C12H12CdN12 (P-1): calculated and measured properties

Volume
- expt.: 11.64 Å³/atom (193 K, diffraction)
- calculated, r²SCAN+rVV10: 10.91 Å³/atom